Simulation summary

BaPbGa₂Al₂Se₈ in P422 | r²SCAN+rVV10 | energy of mixing ΔE_mix (reference states: PbGaAlSe₄ and BaGaAlSe₄, both in space group P4/nbm) 3.640 meV atom⁻¹
tetragonal ZrOS in P4/nmm | PBEsol | bulk modulus 183 GPa
Ca₃La₃Al₂GaSi₃ in C2 | PBEsol | bulk modulus 55 GPa
Y4AsP2Se in P2/m, -1.5% biaxial strain in the (001) plane | HSE06 | volume 22.9 Å3/atom
Sc2AlTl in Fm-3m | PET-OMat-S (machine-learned potential) | volume 21.6 Å3/atom
CsLiCdF₆ in P312 | PBEsol+D3(BJ) | formation enthalpy -1.92 eV/atom
Zr₃PtAl₃Si₂ in P6̄2m | PET-OMat-S (machine-learned potential) | isotropic shear modulus μ (Hill approximation) 51.05 GPa | Young's modulus E in the Hill approximation 136.1 GPa | c11 184.6 GPa | c12 123.4 GPa | c13 99.84 GPa | c33 207.8 GPa
TiPt₆Pd in P4/mmm, (001) plane strained biaxially by -1% | PBEsol | theoretical band-gap energy 0.00 eV
VRuCu₂ in P4/mmm | r2SCAN | volume 12.4 Å3/atom
Sr₄ZnTl in P4/mmm | MACE-MPA-0 (machine-learned potential) | bulk modulus 21 GPa
ZrZnCoAl in F4̄3m | r2SCAN | lowest zone-center optical phonon frequency (negative if imaginary) 133.4 cm^-1
TaS₂ in R3̄m | HSE06+D3(BJ) | volume 18.4 Å3/atom [experimental value: TaS2 (Fmm2): volume = 35.06 Å³/atom (diffraction)]